Ba₃Cu₂O₅Sc₂Se₂ (I4/mmm, #139), cell parameters taken from Ba₃Sc₂Cu₂O₅S₂ by SevenNet-0 (machine-learned potential) => frequency of the lowest Γ-point optical mode (negative values denote imaginary frequencies) 44.26 cm^-1
BK₂O₄Sc (I-4, #82) by optPBE-vdW => volume 14.4 Å³/atom
B₂ReV (Amm2, #38) by PET-OMat-S (machine-learned potential) => B_0 295 GPa
Bi3AsSe3Te3 (R3m) by r²SCAN+D3(BJ) => computed VBM–CBM gap 0.64 eV
K₆OTe₂ (Fm-3m, #225) by HSE06 => computed VBM–CBM gap 2.10 eV
Mg4STe3 (P3m1) by PBEsol => volume 30.4 Å³/atom
Sc₂SeTe₂ (Cc, #9), applied [010]–[001] shear of +4.5% by evGW0@r²SCAN => computed VBM–CBM gap 1.66 eV
VPdNi2Ge2 (P4mm), at 10 GPa by r2SCAN => volume 12.7 Å³/atom
Ti2SiN (P63/mmc) by r2SCAN => enthalpy of formation -1.32 eV per atom
Ag3VTe4 (P-43m) by PET-OMat-S (machine-learned potential) => shear modulus (VRH average) 12.81 GPa, aggregate Young's modulus Y (VRH) 31.08 GPa, C11 30.46 GPa, C12 11.83 GPa, C44 15.86 GPa, Poisson's ratio (Voigt–Reuss–Hill average) 0.213
CoPdW (Cmcm, #63) by PBEsol => B_0 284 GPa
AgZnZr₄ (P4/mmm, #123) by TPSS => DOS near E_F (about ±0.2 eV) 0.849 states/eV per atom
Ag3AsO4 (P-43n), +1% biaxial strain in the (001) plane by M06-SX => computed smallest valence-to-conduction band gap at the same k-point 1.673 eV; vs experiment: unstrained Ag3AsO4 (P-43n): band gap = 1.6 eV (powder)
stannite Cu₂GeS₄Zn, uniaxially strained by +0.8% along [001] by HISS => computed VBM–CBM gap 2.38 eV; vs experiment: unstrained Cu2GeS4Zn (stannite, I-42m): band gap = 2.25 eV (300 K, direct)
LiLu2RuO6 (P21/c), -2.4% uniaxial strain along [010], other dimensions held by PET-OMat-S (machine-learned potential) => frequency of the lowest Γ-point optical mode (negative values denote imaginary frequencies) 52.33 cm^-1
Ag₄CaPd (F-43m, #216) by HSE06 => DOS near E_F (about ±0.2 eV) 0.246 states/eV per atom, shear modulus (VRH average) 29.93 GPa, aggregate Young's modulus Y (VRH) 79.28 GPa, C11 108.7 GPa, C12 58.61 GPa, C44 33.71 GPa